Calculated properties

We ran hybrid DFT (HSE06) on Ni$_{16}$Ti$_7$SiO$_{32}$ (P$\bar{4}$3m, #215) (remark: the magnetic order is undecided) and found that its net moment is 0.00 μB/atom.
We ran DFT (r2SCAN) on IrS2 (Pnma) and found that its elongation of the equilibrium shape is 1.45, its flatness of the equilibrium shape is 1.18, its share of the equilibrium shape on its main form of face is 23 %, its mean surface energy of the equilibrium shape is 0.979 J/m², its formation energy of a 5 nm particle is -0.385 eV per atom and its sphericity of the equilibrium shape is 0.91.
When Mg$_7$CrO$_2$(O$_2$)$_7$ (P1, #1) is calculated with DFT (r2SCAN), the density is 3.50 g/cm³, the energy above competing phases is 231 meV/atom and the cohesive energy is 4.37 eV/atom.
When YHf$_2$N$_3$ (P$\bar{3}$m1, #164) is calculated with DFT (r2SCAN), the surface energy of the lowest termination of the easiest face at the N-rich limit is 1.54 J/m² and the work function of the lowest termination of the easiest face at the N-rich limit is 1.77 eV.
When CaP (P$\bar{6}$2m, #189) is calculated with HSE06+D3, the volume is 22.8 Å³/atom.
We ran DFT (r2SCAN) on Sc$_4$V$_{23}$CuGe$_{24}$ (C2, #5) and found that its shear modulus is 100 GPa and its Young's modulus is 242 GPa.
We ran DD-r2SCANH with spin-orbit coupling on ordered Mg$_{0.5}$Zn$_{0.5}$O (P3m1, #156) and found that its calculated band gap is 4.98 eV. Measurements on Mg0.5Zn0.5O (alloy, P63mc) find a band gap of 4.5 eV (film).
When a neutral Sb-site vacancy (V$_\text{Sb}$) in BiSbSi$_2$Te$_6$ (R3, #146) is calculated with r2SCAN+rVV10, the change of the net moment by a vacancy is 0.00 μB.
When Pd$_8$Sn (I4/mmm, #139) is calculated with DFT (r2SCAN), the volume is 15.4 Å³/atom.
When NiGeSb (Pbca) is calculated with DFT (r2SCAN), the energy of formation is -0.14 eV/atom.
We ran a hydrogen-like model (on r2SCAN+rVV10's band mass) on In-site Mg (Mg$_\text{In}$) in ordered InAs$_{0.75}$P$_{0.25}$ (Pmm2, #25) (remark: a hydrogen-like estimate) and found that its defect's acceptor level, above the valence-band top is 0.02 eV and its defect's deepest level, from the nearer band edge is 0.02 eV.
We ran r2SCAN+rVV10 on the (001) face of tetragonal La5AuTe4 (I4/m) and found that its work function is 2.98 eV.
We ran DFT (r2SCAN) on Ca$_2$La$_2$MgTi$_3$O$_{12}$ (P1, #1) and found that its density is 5.08 g/cm³, its energy above competing phases is 14 meV/atom and its cohesive energy is 6.59 eV/atom.
When CaSnSe$_2$ (1 0 0) (I4$_1$/amd, #141) is calculated with r2SCAN+rVV10, the surface energy is 0.39 J/m2.
When Hf$_2$Mn$_{12}$P$_7$ (P$\bar{6}$, #174) is calculated with DFT (r2SCAN), the energy of formation is -0.70 eV/atom.
We ran band alignment in G0W0 (on r2SCAN's bands) on the (110) surface of AgMg2AlS4 (Pmn21) and found that its ionisation energy by G0W0 is 7.50 eV and its electron affinity by G0W0 at the most stable face is 3.18 eV.
When LaPdSb$_2$ (1 1 2) (P4/nmm, #129) is calculated with DFT (r2SCAN), the work function is 3.97 eV.
When AlZr$_6$N$_4$ (P6$_3$/mmc, #194) is calculated with DFT (r2SCAN), the bulk modulus is 185 GPa.
When PrIrCl (P$\bar{3}$m1, #164) is calculated with r2SCAN+D4, the density is 7.66 g/cm³, the energy above competing phases is 46 meV/atom and the states at Fermi level is 0.36 per eV per atom.
When PdCdSb (F$\bar{4}$3m, #216) is calculated with DFT (r2SCAN), the energy of formation is -0.37 eV/atom.
We ran r2SCAN+rVV10 on Sc$_4$SnTe$_4$ (C2/m, #12) and found that its shear modulus is 31 GPa and its Young's modulus is 77 GPa.
We ran GW (G0W0 from r2SCAN) on Na$_2$ZrSe$_3$ (C2/m, #12) (start: r²SCAN) and found that its calculated band gap is 2.57 eV.
When Hf9Mo4B (P63/mmc) is calculated with DFT (r2SCAN), the shear modulus is 68 GPa and the Young's modulus is 178 GPa.
When Ti$_3$Se$_3$S (12$\bar{3}$1) (P6$_3$/m, #176) is calculated with DFT (r2SCAN), the work function is 4.60 eV.
We ran DFT (r2SCAN) on BaUO$_4$ (Pbcm, #57) and found that its energy of formation is -3.44 eV/atom. When BaUO4 (Pbcm) is measured, the formation enthalpy is -1993.8 kJ/mol (298.15 K, solution calorimetry).
We ran DFT (r2SCAN) on La$_3$Ga$_5$SnO$_{14}$ (P321, #150) and found that its energy of formation is -2.65 eV/atom.
When β-InGaO$_3$ is calculated with r2SCAN+rVV10, the volume is 12.2 Å³/atom. Experiment gives InGaO3 (P63/mmc) a volume of 11.42 Å³/atom (diffraction).
When Ag$_2$Cr$_3$TaS$_8$ (R$\bar{3}$m, #166) is calculated with DFT (r2SCAN), the bulk modulus is 86 GPa.
When Ca$_3$Ni$_{14}$Si (Cmmm, #65) is calculated with DFT (r2SCAN) (remark: the magnetic order is undecided), the net moment is 0.28 μB/atom.
We ran DFT (r2SCAN) on Hf$_2$Ge (1 1 0) (I4/mcm, #140) (slab: large) and found that its adsorption energy of O by r2SCAN is -3.29 eV.
When monoclinic MoTe$_2$ (0 0 1) is calculated with RPBE, the adsorption energy of H by RPBE is 0.75 eV.
When CaAl$_4$ (I4/mmm, #139) is calculated with r2SCAN+rVV10, the bulk modulus is 61 GPa.